Computed values

With GGA-PBE, we obtain for a sheet of TiS2 an electron affinity (EA) of 5.8 eV.
With GGA-PBEsol, we obtain for Sc3C2I in P-3m1 an elastic stiffness constant C44 of 54.67 GPa, a Hill-averaged Poisson ratio of 0.221, a polycrystalline longitudinal sound velocity of 6.401 km s⁻¹, a transverse sound velocity v_t of the polycrystalline aggregate of 3.832 km s⁻¹ and an elastic-constant Debye temperature T_D of 495.8 K.
With RPBE, we obtain for 4H-ZnSe a theoretical band-gap energy of 1.5 eV. Experimentally, ZnSe (F-43m) has a band gap of 2.7 eV (p-type).
With GGA-PBE, we obtain for Ga1 In2 P3 in Imm2, #44 (uniaxial ε_[010] = +1.6%, ε_⊥ = 0) an electron effective mass m* of 0.07 m_e.
With vdW-DF-cx, we obtain for Hg1 Lu1 V1 in Fmm2, #42 ((010) biaxial strain, ε_∥ = -3%, ε_⊥ = 0) a theoretical band-gap energy of 0.0 eV.
With GGA-PBE, we obtain for Cs2Se in P63/mmc (at 0.5 GPa) (remark: doubtful) a m_h* (harmonic average over directions) of 0.925 m_e.
With LAK, we obtain for Ge1 Pt2 in P63/mmc, #194 a DOS near E_F (about ±0.2 eV) of 0.461 states/eV per atom.
With HSE, we obtain for O6 Pb1 V2 in C2/m, #12 (ε_biax = +0.5% in the (001) plane) a theoretical lowest direct band-gap energy E_dir of 3.331 eV. Experimentally, unstrained O6 Pb1 V2 (Pnma) has a band gap of 2.6 eV.
With GGA-PBEsol, we obtain for Ga2 O3 in P3121, #152 a cell volume per atom of 13 Å³/atom. When Ga2 O3 (C2/m) is measured, the volume is 10.44 Å³/atom (273 K, diffraction).
With GGA-PBE, we obtain for B2 PdAl in Pm-3m, #221 (remark: doubtful: the cell isn't fully relaxed) a bulk elastic modulus of 154 GPa.
With r²SCAN, we obtain for AlPb2NbO6 in I4mm (Amm2 order with 100% unlike pairs) a ΔE relative to the Pmm2 configuration of -10.70 meV/atom.
Calculations on ordered Hg0.25Zn0.75S in P3m1, #156 (+3.38% shear, axes [1-100] and [11-20]) with GGA-PBEsol yield an electron effective mass m* of 0.12 m_e.